First-principles data

[HSE06+D3] ordered BiSbS0.5Te2.5 in P2/m: cell parameter a = 7.358 angstrom, b-axis length = 4.253 angstrom, lattice parameter c = 10.47 angstrom, ρ_calc = 6.940 g/cc, average nearest-neighbor distance = 2.996 angstrom, conventional unit cell angle β = 103.6 °
[DFT (PBEsol)] Co4TaZr in F-43m: cell parameter a = 6.722 angstrom, ρ_calc = 11.11 g/cc, average nearest-neighbor distance = 2.510 angstrom, avg. distance from Co to its 6 NNs = 2.376 angstrom
[DFT (PBEsol)] CoCu6 in R-3m, silver at the copper position (Ag_Cu) (site 1 of 3), 16.7% Ag-doped: cell parameter a = 2.583 angstrom, lattice parameter c = 43.87 angstrom, mean distance between the dopant and its 12 nearest neighbours = 2.657 angstrom, relative change in volume per atom = 8.079 %
[DFT (r2SCAN)] Sr3CuSn3 in P-1, Ca substituting for Sr (14-fold site), 1 in 12: cell parameter a = 4.850 angstrom, b-axis length = 6.341 angstrom, lattice parameter c = 15.03 angstrom, mean distance between the dopant and its 14 nearest neighbours = 3.721 angstrom, relative change in volume per atom = -1.017 %
[DFT (r2SCAN)] L11 PtCu in R-3m, Pb substituting for Cu, 1 in 16: cell parameter a = 2.740 angstrom, lattice parameter c = 12.90 angstrom, mean distance between the dopant and its 12 nearest neighbours = 2.808 angstrom, relative change in volume per atom = 2.662 %
[hybrid DFT (HSE06)] Cs2CaCl2I2 in I4/mmm: cell parameter a = 5.507 angstrom, lattice parameter c = 19.37 angstrom
[hybrid DFT (HSE06)] At2Cl2Cs2Sn in I4/mmm, bromine at the chlorine position (Br_Cl), sublattice concentration 1/10: cell parameter a = 5.695 angstrom, lattice parameter c = 19.67 angstrom, mean distance between the dopant and its 2 nearest neighbours = 2.948 angstrom, relative change in volume per atom = 0.779 %
[DFT (PBEsol)] Sn4GeTe5 in R-3m: cell parameter a = 4.387 angstrom, lattice parameter c = 53.92 angstrom, ρ_calc = 6.572 g/cc, average nearest-neighbor distance = 3.092 angstrom, smallest interatomic separation = 2.995 angstrom
[hybrid DFT (HSE06)] aluminium sulphide in R-3: cell parameter a = 5.989 angstrom, lattice parameter c = 17.00 angstrom
[DFT (r2SCAN)] Hf29Si18Sr in Cm: cell parameter a = 13.56 angstrom, b-axis length = 13.72 angstrom, lattice parameter c = 9.610 angstrom
[DFT (r2SCAN)] PScZr2 in Cmcm: cell parameter a = 3.571 angstrom, b-axis length = 10.60 angstrom, lattice parameter c = 8.496 angstrom
[DFT (r2SCAN)] ε-Fe2N in P-31m: cell parameter a = 4.951 angstrom, lattice parameter c = 4.432 angstrom; vs measured: a = 4.787, c = 4.42 Å (diffraction)
[DFT (r2SCAN)] V3W5 in Im-3m, Nb substituting for V, 1 in 12: cell parameter a = 6.213 angstrom, mean distance between the dopant and its 8 nearest neighbours = 2.725 angstrom, relative change in volume per atom = 0.978 %
[DFT (r2SCAN)] Pb2Sn4Se5Te in P3m1, In substituting for Sn (site 2 of 4), 1 in 12: cell parameter a = 4.330 angstrom, lattice parameter c = 21.23 angstrom, mean distance between the dopant and its 6 nearest neighbours = 3.018 angstrom, relative change in volume per atom = -1.784 %
[DFT (r2SCAN)] ordered Y3Sc0.5Ga0.5N4 in P2/m: cell parameter a = 5.905 angstrom, b-axis length = 3.369 angstrom, lattice parameter c = 11.10 angstrom
[DFT (r2SCAN)] Al3As7Ga4 in R3: cell parameter a = 10.61 angstrom, lattice parameter c = 9.824 angstrom